compound	space group	system	expt.	theory	remark	mean atomic volume [A^3/atom]
niningerite (MgS)	-	-	volume 17.61 Å³/atom (diffraction)	PBE+SOC	-	17.8
monoclinic Pt₂HfSi	P2₁/m, monoclinic	-	-	GGA-PBEsol	-	16.7
tetragonal ordered CdS₀.₅Se₀.₅	P4/mmm, tetragonal	uniaxial strain ∥ [001]: +1.6%	-	MACE-MPA-0 (machine-learned potential)	-	22.5
hexagonal PdSe	P6₃/mmc, hexagonal	uniaxial strain ∥ [0001]: -1%	unstrained PdSe (P42/mbc): volume 19.50 Å³/atom (153 K, diffraction)	PET-OMAD-S (machine-learned potential)	-	17.7
rhombohedral Na₂Mg₂CO	R3m, rhombohedral	-	-	GGA-PBEsol	-	15.4
shandite Ni₃Pb₂S₂	-	-	volume 17.51 Å³/atom (diffraction)	r²SCAN	-	17.8
rhombohedral CdCuO₂	R3m, rhombohedral	-	-	WC	-	13.5
tetragonal HfSiO₄	I4₁md, tetragonal	-	HfSiO4 (I41/amd): volume 10.73 Å³/atom (diffraction)	DFT-LDA	-	9.9
monoclinic ordered Mg₀.₅Cd₀.₅PbO₂	Pm, monoclinic	-	-	GGA-PBE	-	19.7
MoNbAl6	C2/m	at 8 GPa	-	GGA-PBEsol	-	14.5
Al4P2AsSb	Cm	-	-	GGA-PBE	-	23.6
monoclinic Ga₂O₃	-	uniaxial strain ∥ [010]: +2%	unstrained Ga2O3 (C2/m): volume 10.44 Å³/atom (273 K, diffraction)	GFN1-xTB (tight binding)	-	11.3
monoclinic MgSn₅O₆	Cm, monoclinic	at 9 GPa	-	PBE+D3(BJ)	-	14.7
tetragonal Mg₅LaY₄	P4/mmm, tetragonal	uniaxial strain ∥ [100]: -1%	-	GGA-PBE	-	28.1
Mo3ReS5Se3	P3m1	+1.2% uniaxial strain along [11-20]	-	rev-vdW-DF2	-	18.8
orthorhombic ordered GaTe₀.₅S₀.₅	Fmmm, orthorhombic	at 3 GPa	-	PET-OMAD-S (machine-learned potential)	-	21.8
hexagonal ordered Pd₂Ge₀.₅Si₀.₅	P-6m2, hexagonal	at 6 GPa	-	MACE-MPA-0 (machine-learned potential)	-	14.4
orthorhombic PbZrO₃	Amm2, orthorhombic	(010) biaxial strain, ε = -0.8%	unstrained PbZrO3 (Amm2): volume 14.36 Å³/atom (diffraction)	PET-OMat-S (machine-learned potential)	-	14.8
tetragonal ordered CuIn₀.₅Al₀.₅S₂	I-4, tetragonal	-	-	SevenNet-l3i5 (machine-learned potential)	-	20.1
orthorhombic ordered Hf₀.₅Zr₀.₅O₂	Cmmm, orthorhombic	uniaxial strain ∥ [001]: +1.6%	-	PET-OMat-S (machine-learned potential)	-	13.0
hexagonal TaWS₂Se₂	P-6m2, hexagonal	-	-	rev-vdW-DF2	-	20.2
rhombohedral SnMgTe₂	R-3m, rhombohedral	at 3 GPa	-	PET-OMAD-S (machine-learned potential)	-	26.8
CrB-type CuZr	-	-	-	EAM (force field)	doubtful: it relaxed to a cell whose proportions differ from the given one's by over 8%	18.2
TaZrCN	P3m1	+1.2% uniaxial strain along [1-100]	-	GGA-PBEsol	-	11.8